| formula | symmetry | system | theory | remark | result | observed |
|---|---|---|---|---|---|---|
| Zr2NiZnAl2 | C2/m | (010) surface, 7.6 Å film | PBEsol | - | vacuum work function 4.08 eV | - |
| hcp Pb(0001) surface | P6₃/mmc, no. 194 | 14.6 Å film | PBE | - | avg. NN distance rNN 3.464 angstrom; film thickness measured between the outermost atomic centers 11.56 angstrom; minimum interatomic distance 3.445 angstrom | - |
| 2H-WSSe | P6₃mc, no. 186 | ultrathin sheet, 1 layer | PBE+D3(BJ) | doubtful | electron affinity (EA) 3.23 eV | - |
| Mo4S3Te5 | Cm | As substituting for S (site 3 of 3), 16.7% As | LDA | - | calculated widest gap in the density of states around EF 0.269 eV; calculated energy gap between occupied and unoccupied states 0.000 eV | - |
| TiZrHfN₃ | P3m1, no. 156 | F_N center (next to 3 Ti and 3 Zr), 1 in 12 | PET-MAD-S 1.6 (machine-learned potential) | - | ΔE_sub 0.06 eV | - |
| MoWTa(0 1 0) surface | Fmm2, no. 42 | 6.9 Å film | PET-OMat-S (machine-learned potential) | - | surface energy 2.83 J m-2 | - |
| SiO₂(1 1 0) surface | I4̄, no. 82 | 6.3 Å film | PBE | - | surface energy 1.59 J m-2 | SiO2 (amorphous): mean surface energy 0.27 J/m² (surface enthalpy) |
| 2H-WS₂ | P6₃/mmc, no. 194 | ultrathin sheet, 1 layer | r2SCAN+rVV10 | - | ionisation energy 5.92 eV | WS2 (R3m): ionisation energy 5.74 eV (film, 1 layer) |
| AlGa₂InSb₄(112̄0) surface | R3m, no. 160 | 6.6 Å film | r2SCAN+rVV10 | - | ionisation energy 4.93 eV | - |
| Sn₄As₃ | R3̄m, no. 166 | neutral V_As center (site 1 of 2), 28-atom cell, Sn-rich | PBEsol | - | ΔEf 0.97 eV | - |
| ordered Sn₀.₅Ge₀.₅(1 0 0) surface | Pmma, no. 51 | 4.3 Å film, hydrogen-capped | PET-OMAD-S (machine-learned potential) | - | γ (relative to bulk and molecular H₂) 0.364 J m-2 | - |
| Ru₂LaP₂ | I4/mmm, no. 139 | - | PET-OMAD-S (machine-learned potential) | - | formation energy -1.08 eV atom⁻¹ | - |
| ordered W₀.₇₅Mo₀.₂₅ | Cmmm, no. 65 | - | EAM (force field) | - | average volume per atom 15.8 Å^3/atom | - |
| Ti₂CN | R3̄m, no. 166 | neutral V_Ti center (next to 6 C), 32-atom cell | rev-vdW-DF2 | - | average DOS within approximately ±0.4 eV of the Fermi level 0.294 states/eV per atom | - |
| CrZr₄N₅(0 1 0) surface | Immm, no. 71 | 9.0 Å film | PET-OMat-S (machine-learned potential) | - | surface energy 0.99 J m-2 | - |
| Ca3Hg2 | - | (100) film, about 8 Å thick, with Mg for the outermost Hg | PBE | doubtful | average DOS within approximately ±0.2 eV of the Fermi level 0.741 states/eV per atom | - |
| HfSnS₃(0 1 0) surface | Pnma, no. 62 | 5.5 Å film | MACE-MPA-0 (machine-learned potential) | - | surface energy 0.51 J m-2 | - |
| TaSi₂C₂Sn | Imm2, no. 44 | N_C center (next to 4 Si), 25% N | PBEsol | - | lattice parameter along the a axis 2.983 angstrom; cell length b 3.045 angstrom; unit cell dimension c 18.82 angstrom; ⟨d⟩ from the doped site to its 4 NNs 1.892 angstrom; change in cell volume per atom -1.725 % | - |
| HgY | Pm3̄m, no. 221 | - | r²SCAN | - | lattice parameter along the a axis 3.706 angstrom | a = 3.68 Å (diffraction) |
| wurtzite AlP | P6₃mc, no. 186 | - | PBEsol | - | calculated minimum direct band gap 2.319 eV | AlP (zincblende, F-43m): smallest direct gap 3.62 eV (300 K, excitonic gap, photoluminescence) |
| W₂CuNa₂O₈ | P1̄, no. 2 | - | PBE | - | crystal density 6.048 g cm⁻³; avg. NN distance rNN 1.914 angstrom; lattice parameter along the a axis 5.336 angstrom; cell length b 5.624 angstrom; unit cell dimension c 6.273 angstrom; average distance from Na to its 5 nearest neighbors 2.294 angstrom | - |
| Ga₂InP₂As(1 0 0) surface | Imm2, no. 44 | 4.0 Å film | PBE | - | surface energy 0.46 J m-2 | - |
| Si5C3SnGe | Cm | - | r²SCAN | - | average DOS within approximately ±0.4 eV of the Fermi level 0.183 states/eV per atom | - |
| CuBS2 | I-42d | (110) surface, 7.0 Å film | HSE06 | - | calculated VBM–CBM gap 2.56 eV | bulk CuBS2 (I-42d): band gap 3.61 eV (powder, UV-Vis diffuse reflectance) |